| formula | space group | system | experimental value | method | result |
|---|---|---|---|---|---|
| Ba4ZrAs4 | P21/c | - | - | r2SCAN | magnetic moment per atom 0.0 μB/atom |
| cesium tin telluride (Cs2Sn2Te5) | No. 15 | - | - | r²SCAN+rVV10 | magnetic moment per atom 0.0 μB/atom |
| radium lanthanum zinc telluride (RaLa2ZnTe5) | No. 140 | temperature: 900, bands: hse06, carriers: electrons, doping: 19 | - | AMSET without the carriers' screening of phonons (r²SCAN's bands fitted to HSE06's, with spin-orbit coupling) | AMSET thermopower at n = 10¹⁹ cm⁻³ and T = 900 K -355 μV/K; maximum n-type power factor at 900 K (AMSET) 3.8 μW/(cm K²); AMSET-calculated best-axis power factor (PF) at 900 K, maximized over electron concentration 5.8 μW/(cm K²); ratio of the maximum n-type power factor along the best axis to the worst-axis power factor at the same carrier concentration (AMSET, 900 K) 368.9; maximum n-type thermoelectric figure of merit at 900 K for an assumed κL 0.27 |
| Zn3(PO4)2 (trizinc diphosphate) | No. 14 | - | Zn3(PO4)2 (C2/c): volume = 12.80 Å³/atom (diffraction) | r2SCAN | volume per atom 11 Å³/atom |